When the (11-20) surface of LaAu2ZnGa2 (P-3m1) (8.7 Å film) is calculated with r2SCAN+SOC, the theoretical E$_{g}$ is 0.00 eV. We ran HISS on the (10-11) facet of In$_{6}$Al$_{7}$ (R-3m, No. 166) (film 14.3 angstroms in thickness) and found that its theoretical E$_{g}$ is 0.00 eV. We ran hybrid DFT (HSE06) on the (100) facet of BaPtGe$_{3}$ (I4mm, No. 107) (film 6.8 angstroms in thickness) and found that its theoretical E$_{g}$ is 0.00 eV. When the (311) surface of Te (Pm-3m) (9.5 Å film) is calculated with hybrid DFT (HSE06), the theoretical E$_{g}$ is 0.00 eV. When bulk Te (trigonal) is measured, the band gap is 0.33 eV (300 K, direct). We ran DFT-PBEsol on Ti5C3Si2 (C2/m) and found that its theoretical E$_{g}$ is 0.00 eV. When a (110)-cut slab of BaSrIn (~14 Å thick) is calculated with HISS, the theoretical E$_{g}$ is 0.00 eV. When the (001) surface of TiCoP (Pnma) (6.8 Å film) is calculated with HISS, the theoretical E$_{g}$ is 0.00 eV. We ran PBEsol+D3(BJ) on Ba$_{2}$Ag$_{2}$S$_{2}$Se (C2/m, No. 12) and found that its theoretical E$_{g}$ is 1.01 eV. When the (11-20) surface of AuCoO2 (R-3m) (12.9 Å film) is calculated with HISS, the theoretical E$_{g}$ is 1.07 eV. We ran DFT-PBEsol on the (100) surface of PbSbO2I (Cmcm) (8.6 Å film) and found that its theoretical E$_{g}$ is 1.36 eV. In the lab, bulk PbSbO2I (alloy, I4/mmm) shows a band gap of 2.48 eV (UV/Vis diffuse reflectance). We ran DFT (r2SCAN) on PrCu2Si2 (I4/mmm) and found that its theoretical E$_{g}$ is 0.00 eV. As measured, it has a band gap of 0 eV (a metal, no gap). When Li8SnGeO8 (Amm2) is calculated with GW (G0W0@HSE06), the theoretical E$_{g}$ is 6.41 eV.